Simulation summary

compound & space group & case & theory & remark & static permittivity & measured \\
\hline
tetragonal Li$_{2}$ClBr & I$\bar{4}$2d, tetragonal & - & DFT-PBEsol & - & 4.7 & - \\
monoclinic GaAl$_{4}$BAs$_{6}$ & Cm, monoclinic & - & DFT-PBEsol & doubtful & 12.9 & - \\
triclinic Bi$_{3}$SbNb$_{4}$O$_{16}$ & P1, triclinic & - & DFT-PBEsol & doubtful: the cell isn't fully relaxed & 43.4 & - \\
tetragonal Cs$_{4}$RbAgO$_{2}$Te & P4/mmm, tetragonal & - & DFT-PBEsol & doubtful & 10.7 & - \\
orthorhombic SrZrO$_{3}$ & Pnma, orthorhombic & biaxially strained by +1% in the (001) plane & DFT-PBEsol & - & 40.5 & unstrained SrZrO3 (Pnma): static permittivity 30 (ceramic, at 7 GHz) \\
CsIrTe2 & R-3m & +1.5% uniaxial strain along [0001] & DFT-PBEsol & doubtful & 16.2 & - \\
rhombohedral KNa$_{4}$I$_{5}$ & R$\bar{3}$m, rhombohedral & - & DFT-PBEsol & - & 7.0 & - \\
tetragonal Zr$_{3}$GeO$_{8}$ & I$\bar{4}$2m, tetragonal & biaxially strained by +2% in the (110) plane & DFT (r2SCAN) & - & 23.9 & - \\
rhombohedral Rb$_{3}$NbSeTe$_{3}$ & R3m, rhombohedral & biaxially strained by -2.4% in the (0001) plane & DFT (r2SCAN) & - & 8.3 & - \\
cubic Al$_{3}$InAs$_{4}$ & P$\bar{4}$3m, cubic & under 6 GPa & BLYP & - & 12.0 & - \\
orthorhombic SrIn$_{2}$O$_{4}$ & Pnma, orthorhombic & ε = +2.4% along [001], all other strain components zero & DFT-PBEsol & - & 15.4 & unstrained SrIn2O4 (Pnma): static permittivity 11.2 (polycrystal, infrared reflectivity) \\
tetragonal Ti$_{2}$Pt$_{2}$PbSi & P$\bar{4}$m2, tetragonal & - & DFT-PBEsol & doubtful & 26.7 & - \\
tetragonal AgAl$_{3}$As$_{2}$Te$_{2}$ & P$\bar{4}$m2, tetragonal & biaxially strained by +1.6% in the (100) plane & DFT-PBEsol & doubtful & 11.7 & - \\
monoclinic CsCdAs & C2/m, monoclinic & - & r2SCAN+D3(BJ) & doubtful & 12.1 & - \\
KTaN2 & I-42d & - & DFT-PBEsol & - & 11.9 & - \\
TiSi2C3 & P63mc & - & SOGGA11 & - & 17.0 & - \\
Rb2MgCl4 & I4/mmm & - & DFT-PBEsol & - & 7.8 & - \\
orthorhombic BaSe$_{3}$ & Aea2, orthorhombic & - & DFT (r2SCAN) & doubtful & 10.0 & - \\
triclinic SrCu$_{2}$SiSSe$_{3}$ & P1, triclinic & - & DFT (r2SCAN) & - & 11.6 & - \\
cubic Fr$_{2}$PdH$_{6}$ & Fm$\bar{3}$m, cubic & - & DFT (r2SCAN) & - & 5.7 & - \\
orthorhombic MgB$_{2}$O$_{4}$ & Cccm, orthorhombic & - & DFT (r2SCAN) & - & 11.6 & - \\
tetragonal NaInGeO$_{4}$ & I$\bar{4}$, tetragonal & - & DFT-PBEsol & - & 6.5 & - \\
orthorhombic BeCdSSe & Pmm2, orthorhombic & - & DFT-PBEsol & - & 9.8 & - \\
8H-SiC & - & -3% axial strain in the [1$\bar{1}$00] direction & DFT (r2SCAN) & - & 9.8 & unstrained SiC (α, P63mc): static permittivity 9.7 (298 K) \\
monoclinic CaSbO$_{2}$Cl & P2$_{1}$/m, monoclinic & biaxially strained by +2% in the (001) plane & DFT-PBEsol & - & 15.5 & - \\
tetragonal ZnBeSe$_{2}$ & I$\bar{4}$2d, tetragonal & - & r2SCAN+D3(BJ) & - & 8.5 & - \\
tetragonal ZnInGaSe$_{4}$ & I$\bar{4}$, tetragonal & - & N12 & doubtful & 10.9 & - \\
monoclinic SrTa$_{2}$O$_{6}$ & C2/m, monoclinic & - & DFT-PBEsol & - & 13.0 & SrTa2O6 (phase not stated): static permittivity 110 \\
orthorhombic ZnGeP$_{2}$ & Pna2$_{1}$, orthorhombic & - & DFT-PBEsol & doubtful & 13.2 & ZnGeP2 (chalcopyrite, I-42d): static permittivity 11.48 \\
cubic LiNbOsPb & F$\bar{4}$3m, cubic & cell parameters taken from LiNbOsSn & DFT (r2SCAN) & - & 42.9 & - \\
monoclinic Ba$_{3}$Sr$_{3}$SSe$_{3}$Te$_{2}$ & Cm, monoclinic & - & DFT-PBEsol & - & 13.3 & - \\
orthorhombic In$_{3}$AlP$_{3}$As & Amm2, orthorhombic & biaxially strained by +1.2% in the (010) plane & r2SCAN+D3(BJ)-ATM & doubtful & 12.2 & - \\